According to PBE+U, CuFeV2O6 in R3 has a V/N of 10.4 A^3/atom.
According to PBE, Cs4SnPI3 in P-6m2 (+1% uniaxial strain along [0001]) has a V/N of 58.8 A^3/atom.
As measured, ZnCl2 (P21/c) has a volume of 25.33 Å³/atom (diffraction). According to MACE-MPA-0 (machine-learned potential), ZnCl2 in I-42d has a V/N of 29.7 A^3/atom.
According to r²SCAN, AgCu2Al6 in P2/m, #10 has a V/N of 17.1 A^3/atom.
According to PET-MAD-S 1.6+D3(BJ) (machine-learned potential), CuAlTe2 in P3m1, #156 has a V/N of 27.1 A^3/atom.
According to LDA, ordered In0.5Ga0.5S0.5Se0.5 in P-6m2, #187 has a V/N of 24.2 A^3/atom.
At the RPBE level, cubic K2SnBr6 in Fm-3m, #225 (biaxially strained by -1% in the (110) plane) shows a V/N of 36.3 A^3/atom.
At the rev-vdW-DF2 level, PbZnBiCl in P-6m2, #187 (biaxially strained by +1% in the (0001) plane) shows a V/N of 28.2 A^3/atom.